Computed values

[DFT (PBE)] AlN3Sc2 (space group I4/mmm, no. 139): ΔEf = -1.57 eV per atom
[DFT (PBE)] In2PAs (space group Pm), +1% biaxial strain in the (001) plane: energy difference ΔE with respect to the unstrained lattice = 1.782 meV per atom, mean biaxial stress (tension positive) = 1.139 GPa
[PET-OMat-S (machine-learned potential)] C2Co3In2Ni3 (space group P-4m2, no. 115): incompressibility = 197 GPa
[PBE+D3(BJ)] Bi2SSeTe (space group R3m, no. 160), under biaxial strain of +0.5% in the (0001) plane: energy difference ΔE with respect to the unstrained lattice = 0.353 meV per atom, mean biaxial stress (tension positive) = 0.399 GPa
[SevenNet-0 (machine-learned potential)] Mo2TaW (space group Fm-3m, no. 225): polycrystalline longitudinal sound velocity = 4.724 km s⁻¹, S-wave velocity of the polycrystalline material = 1.785 km s⁻¹, Debye temperature (elastic) = 236.9 K
[Stillinger-Weber (force field)] HgCd2SeTe2 (space group P3m1): lowest optical-branch frequency at the BZ center (negative for an imaginary mode) = 38.75 1/cm
[DFT (PBE)] gallium(III) phosphide (space group I-4m2, no. 119): volume per atom = 16.7 Å3/atom [experimental value: GaP (F-43m): volume 20.24 Å³/atom (diffraction)]
[WC] α-germanium monotelluride: hole effective mass (harmonic mean over directions) = 0.140 mₑ [experimental value: hole mass 0.3 m_e (2e+20 carriers per cm³, density-of-states)]
[MACE-MPA-0 (machine-learned potential)] La2O10ZnZr3 (space group I-4m2, no. 119) (remark: without LO-TO splitting): ω_max(Γ) = 680 1/cm
[DFT (PBEsol)] B1 scandium phosphide, P = 8 GPa: lattice parameter a = 5.135 Å, density = 3.726 g/cm^3, average nearest-neighbor distance ⟨dNN⟩ = 2.567 Å, shortest P nearest-neighbour distance = 2.567 Å, longest P–X distance (X = first-shell neighbor) = 2.567 Å, volumetric change = -6.505 % [experimental value: ScP (NaCl type, Fm-3m) at ambient pressure: a = 5.313 Å (powder), density 3.365 g/cm³ (powder, x-ray density)]
[DFT (PBEsol)] calcium cyanamide (space group R-3m, no. 166): lattice parameter a = 3.663 Å, c-axis lattice parameter = 14.78 Å, density = 2.324 g/cm^3, average nearest-neighbor distance ⟨dNN⟩ = 1.538 Å, shortest C nearest-neighbour distance = 1.235 Å, longest C–X distance (X = first-shell neighbor) = 1.235 Å [experimental value: a = 3.68, c = 14.88 Å (F5_1 type), density 2.29 g/cm³ (hexagonal, 298 K)]
[PW91] HfO6Sr2Zr (space group P4/mbm, no. 127): me* = 0.68 mₑ